First-principles data

AlScCu2 [Fm-3m] by DFT-PBEsol -> cell parameter a 6.127 Å [measured: a = 6.199 Å]
gas-phase ion-pair formation e⁻ + MoCl(OMe) → MoCl⁻ + OCH3⁺ (rearranged) + e⁻ by r2SCAN-D4//ωB97X-D3(BJ) (remark: not checked against measurements; a ground state's spin is unsure) -> thermodynamic threshold energy at 0 K 9.73 eV
a-InGaZnO (In:Ga:Zn = 5:1:3), O atom (bonded to 3 In and 1 Zn at 2.00 to 2.18 Å), sample 2, generated by quenching, no defect introduced by HSE06 on r2SCAN geometries (remark: such values missed their lab check; a learned potential made the glass) -> C_Q (e²qQ/h) of ¹⁷O 2.30 MHz
SiC [P63mc], interstitial nickel at the basal 30° Shockley partial with an carbon core, 4H polytype, Burgers vector 1/3⟨1-100⟩, line along ⟨11-20⟩, glide plane (0001), core structure: glide set, with its core atoms paired along the line, one defect per 12.3 Å of line by DFT-r2SCAN -> Ni nearest-neighbour distance at the dislocation core (q = 0) 1.85 Å, Löwdin Q(Ni), core site, charge state 0 0.80 e, lowest-energy site to core center distance (q = 0) 1.3 Å, excess Voronoi volume, in the undecorated dislocation core, of the lowest-energy site for defect charge 0 3.8 %
hydroxylated m-ZrO2(-111) with 4.5 bridging OH/nm², reaction O-[C6H11]* + Ru(EtCp)2 → O-Ru(EtCp)* + [C6H11]EtCp (Ru(EtCp)2 = bis(ethylcyclopentadienyl)ruthenium) at a full inhibitor layer of 3-hexyne (bound by hexyne + H* → C6H11*; 3.0 per nm²), less one molecule per cell,, lateral cell area 1.33 nm², under 10 Pa of gas by transition-state theory on r2SCAN+rVV10 (remark: not checked against measurements; from a constrained structure, not a true saddle; the reference layer relaxed to a lower form; with estimated vibrations) -> log10 of the forward prefactor in s⁻¹ at 250 °C, with the adsorbed state as the initial state 12.5, log10 of the first-order rate constant for reaction of the adsorbed species, in s⁻¹, at 250 °C -19.6
ceria (CeO2) [Fm-3m], P on O's site by r2SCAN with HSE06 band edges (remark: a charge may not be stable; a further charge may be stable; this method missed its lab check) -> max. stable charge state q 7 e
single gas-phase pair of neutral Ne and K atoms, lowest electronic state found, unrestricted calculation by scalar-relativistic Hartree-Fock (remark: unlike r2SCAN's) -> N↑ − N↓ at 0.35 Å separation 3
the reaction SiBr2Cl* → SiBrCl* + Br* on Si-terminated Mo3Si(110) by optB88-vdW//rev-vdW-DF2 (remark: the same calculation in rev-vdW-DF2 missed its lab check) -> activation barrier relative to the adsorbed reactant 0.22 eV
substitutional Mn on Al sites at the NiAl(110)/O-terminated α-quartz SiO2(0001) coincidence interface, ground-state solute site, one solute per 1.74 nm² of interface, lattice-matched at 15:8 surface cells with a 30° twist, SiO2 strained by 2.9% and 0.8% by DFT-r2SCAN (remark: an idealized interface, with no sites tried inside the SiO2; the partner has distorted) -> nearest O neighbour distance from the Mn solute 2.11 Å, nearest Ni neighbour distance from the Mn solute 2.64 Å, nearest Al neighbour distance from the Mn solute 2.80 Å, Bader charge of the Mn solute 1.02 e, atomic magnetic moment of the Mn solute, Hirshfeld partitioning 4.14 μ_B, Voronoi volume of the Mn solute 15.0 Å3
W at the Rh(111)/α-quartz SiO2(0001) coincidence interface with O-terminated SiO2, one solute per 0.81 nm² of interface, lattice-matched at 13:4 surface cells with a 13.9° twist, mismatch strain of -1.5% and -1.5% taken up by SiO2 by DFT-r2SCAN (remark: this method missed its lab check; an idealized interface, with no sites tried inside the SiO2; the host has moments that may be an artifact; the fracture surfaces are metastable; the bare oxygen-rich face may have a lower form) -> Rice-Wang change in work of separation per solute atom, solute on the Rh fracture surface (negative if embrittling) 1.04 eV, change in work of separation per area for cleavage that leaves the solute on rhodium 0.20 J/m2
single gas-phase pair of neutral Nb and Te atoms, lowest electronic state found, unrestricted calculation by scalar-relativistic r2SCAN -> N↑ − N↓ at 2.4 Å separation 3
clean Si0.5Ge0.5(001)-2×1, reaction Si2H6(g) → Si2H5* + H* (dissociative adsorption) at the two atoms of one dimer (bare Si and bare Si), 2.46 nm² cell by transition-state theory on rev-vdW-DF2//r2SCAN+rVV10 (remark: r2SCAN+rVV10 missed its lab check on barriers; one random arrangement of the alloy) -> log10 of the reaction rate per free site in s⁻¹ from the gas at 1 Torr and 400 °C 2.7, log10 of the reaction rate per free site in s⁻¹ from the gas at 1 Torr and 600 °C 2.5, log10 of the reaction rate per free site in s⁻¹ from the gas at 1 Torr and 800 °C 2.4, log10 of the reaction rate per free site in s⁻¹ from the gas at 1 Torr and 1000 °C 2.3, log10 k (s⁻¹) for barrier crossing from the adsorbed state, 400 °C 9.5, log10 k (s⁻¹) for barrier crossing from the adsorbed state, 600 °C 10.0
wurtzite AlN with Ca on 16.7% of the cation sites and Ti on 16.7% of the cation sites, (0001) film at -3% biaxial strain, one quasi-random Al32Ca8Ti8N48 cell by DFT (LDA) (remark: the same calculation in HSE06 missed its lab check) -> calculated band-gap energy (counting any defect levels) 1.32 eV
single gas-phase pair of neutral Mg atoms, state: lowest found, energy reference: free atoms by scalar-relativistic ωB97M-V (remark: not checked against measurements) -> interaction energy at a separation of 0.8 Å 98.94 eV, interaction energy at a separation of 0.9 Å 62.42 eV, interaction energy at a separation of 1 Å 41.41 eV, interaction energy at a separation of 1.1 Å 28.99 eV, interaction energy at a separation of 1.2 Å 21.35 eV, interaction energy at a separation of 1.3 Å 16.37 eV
[VO(O2)(OH)2]⁻ = [VO2(O2)(OH)]²⁻ + H⁺ (aqueous), ligand, in any protonation state: peroxide by DLPNO-CCSD(T)/CBS//B3LYP-D4 plus ωB97M-V/SMD solvation with no outer waters and a literature proton hydration energy (remark: the same calculation in ωB97M-V/SMD missed its lab check; the method's mean absolute error on like measurements is 4.4 log units; a large T1 diagnostic) -> acidity constant pK_a at 25 °C 11.4
complex of substitutional C_B and a neighboring H adatom in an isolated h-BN monolayer by r2SCAN+rVV10 (remark: the carrier is lower when delocalised; the same atoms are lower as another defect; one charge is never the lowest in HSE06 (negative U); such values missed their lab check) -> (+/2+) level relative to the valence band maximum -0.98 eV, (+2/+1) charge transition level relative to the vacuum level -7.02 eV
a-Ta2O5 (4.7 OH/nm²), reaction OH* + BuSH → SBu* + H2O (BuSH = butanethiol), lateral cell area 1.27 nm², under 10 Pa of gas by transition-state theory on HSE06-D3(BJ)//r2SCAN+rVV10 (remark: not checked against measurements; one patch of a glass that a learned potential made; the slab has a lower form) -> Arrhenius activation energy for desorption of the gaseous product at 250 °C 0.57 eV, decadic logarithm of the rate constant for release of the gaseous product from the surface in s⁻¹ at 250 °C 10.5
the gas-phase ligand exchange ZrF4 + Al(CH3)3 → Zr(CH3)F3 + Al(CH3)2F by ωB97M-V//ωB97X-D3(BJ) (remark: not checked against measurements) -> enthalpy change from reactants to products at 298 K 16.7 kJ/mol, molar Gibbs energy change on reaction at 100 °C and a pressure of 1 bar 7.6 kJ/mol, molar Gibbs energy change on reaction at 200 °C and a pressure of 1 bar 5.1 kJ/mol, molar Gibbs energy change on reaction at 300 °C and a pressure of 1 bar 2.6 kJ/mol, molar Gibbs energy change on reaction at 400 °C and a pressure of 1 bar 0.0 kJ/mol
nitrogen incorporated interstitially at the coincidence phase boundary between Si-terminated, (111)-oriented CoSi2 and (0001)-oriented ruthenium, A = 0.86 nm² per solute, coincidence lattice of 7:13 surface meshes, azimuthal rotation 5.2°, Ru strained by 2% and 2% by DFT-PBEsol (remark: not checked against measurements; an idealized interface, with no sites tried inside the Ru) -> segregation energy at the most stable site, relative to an interstitial site in bulk CoSi2 (negative = favourable) -1.03 eV
clean (111) facet of Pt, inhibitor layer of ethanol (bound by EtOH → C2H5O* + ½ H2), in-plane cell area 1.67 nm² by r2SCAN+rVV10 (remark: this method missed its lab check on layers' densities and losses) -> areal density at saturation (limit: no sites left, or further molecules bound more than 0.5 eV less strongly than the first) 4.2 molecules per nm²
clean (10-10)-oriented GaN surface, reaction Be (adatom) + Ga (top layer) → Be (top layer) + Ga (adatom) (an adatom's exchange into the top layer), in-plane supercell area 1.32 nm² by rev-vdW-DF2//r2SCAN+rVV10 (remark: not checked against measurements) -> reaction energy (ΔE_rxn) -2.16 eV
AlRu [Pm-3m], under (110)[1-11] shear, all other stress components relaxed by DFT-r2SCAN (remark: past the first instability in r2SCAN) -> bond length d of the most stretched Ru–Ru pair at a shear strain of 21% 3.315 Å, bond length d of the most stretched Ru–Ru pair at a shear strain of 24.5% 3.373 Å, bond length d of the most stretched Ru–Ru pair at a shear strain of 28% 3.435 Å
PdBaSb2 [Cmcm], crystal structure from r2SCAN, cell edges a, c, b in order of increasing length by LAK (remark: without dispersion, so weakly bound layers or chains may lie too far apart) -> ρλ along the a axis at constant λ 25.6 ×10⁻¹⁶ Ω m², ρ₀λ product along b (constant mean free path approximation) 72.4 ×10⁻¹⁶ Ω m², ρ₀λ product along c (constant mean free path approximation) 19.5 ×10⁻¹⁶ Ω m², ρλ product (constant mean free path, from the direction-averaged conductivity) 28.8 ×10⁻¹⁶ Ω m²
single gas-phase pair of neutral Al and Ti atoms, state: lowest found, energy reference: free atoms by scalar-relativistic r2SCAN (remark: not checked against measurements) -> interaction energy at a separation of 0.45 Å 867.9 eV, interaction energy at a separation of 0.5 Å 639.8 eV, interaction energy at a separation of 0.6 Å 376.2 eV, interaction energy at a separation of 0.7 Å 242.3 eV
a-InGaZnO (In:Ga:Zn = 2:1:3), Ga atom (bonded to 4 O at 1.82 to 1.85 Å), sample 2, generated by quenching, no defect introduced by HSE06 on r2SCAN geometries (remark: such values missed their lab check; a learned potential made the glass; the sign means little, as η is near 1) -> ⁷¹Ga QCC (C_Q) -7.9 MHz
t-phase (P42/nmc) ZrO2 with Ge dopants on 12.5% of cation sites filling adjacent cation planes in turn, planes normal to c in the polar phase, σ = 0, Zr28Ge4O64 supercell by r2SCAN+rVV10 (remark: this method missed its lab check) -> energy relative to the antipolar Pbca phase -121.1 meV per formula unit
AlB2-type VB2 [P6/mmm], averaged over orientations, single crystal with fully diffuse surfaces by PBEsol + a Boltzmann size-effect model (remark: not checked against measurements; its bulk resistivity comes from a calculation that missed its lab check) -> ρ(295 K) of a square wire, w = h = 5 nm 21.2 uOhm cm, ρ(295 K) of a square wire, w = h = 10 nm 14.1 uOhm cm, ρ(295 K) of a square wire, w = h = 20 nm 10.6 uOhm cm, ρ(295 K) of a square wire, w = h = 50 nm 8.52 uOhm cm
gas-phase electron-impact dissociative ionization e + C2F5I → CF2ICF2⁺ + F + 2e, parent molecule: pentafluoroiodoethane by CCSD(T)//ωB97X-D3(BJ) -> thermodynamic threshold energy at 0 K 13.80 eV
(0001) surface of β-Si3N4 with 6.0 OH and 6.0 NH groups per square nanometre, reaction O-H* + Hf(MeCp)2Me2 → O-Hf(MeCp)2Me* + CH4 (Hf(MeCp)2Me2 = dimethylbis(methylcyclopentadienyl)hafnium), lateral cell area 1.50 nm², under 10 Pa of gas by transition-state theory on ωB97M-V//r2SCAN+rVV10 (remark: r2SCAN+rVV10 missed its lab check on sticking probabilities; the slab has a lower form) -> log10 of the net turnover frequency in s⁻¹ at 150 °C, neglecting competing reactions 0.5, log10 of the net turnover frequency in s⁻¹ at 250 °C, neglecting competing reactions 0.0, log10 of the net turnover frequency in s⁻¹ at 350 °C, neglecting competing reactions -0.2, log10 of the net turnover frequency in s⁻¹ at 450 °C, neglecting competing reactions -0.4
SiH2I2* dissociation to SiHI2* + H* over the hexagonal MoSi2(10-11) surface with Si termination by harmonic transition-state theory on rev-vdW-DF2 (remark: this method missed its lab check on barriers; the surface itself rearranges; an adsorbate has partly split; the saddle is mainly another motion than the bond's breaking; further bonds break past the saddle) -> log10 kb (s⁻¹ per site, unit coverages) at 300 °C 0.6
otherwise H-covered Ge(001)-2×1, reaction Ge2H6(g) → GeH3* + GeH3* (dissociative adsorption; GeH3 goes to the Sn atom and GeH3 to the Ge atom) at the two atoms of one dimer (bare Ge and bare Sn), 2.56 nm² cell by r2SCAN+rVV10 (remark: not checked against measurements) -> adsorption energy prior to reaction, negative for binding -0.57 eV, product energy referenced to the separated reactants, at the energetically preferred site found -1.86 eV
an isolated pair of neutral V and Ru atoms, lowest electronic state found, relative to the separate atoms by scalar-relativistic Hartree-Fock (remark: not checked against measurements) -> interaction energy at a separation of 1.2 Å 38.15 eV, interaction energy at a separation of 1.3 Å 23.00 eV, interaction energy at a separation of 1.4 Å 14.23 eV, interaction energy at a separation of 1.5 Å 9.440 eV, interaction energy at a separation of 1.6 Å 6.466 eV, interaction energy at a separation of 1.8 Å 3.242 eV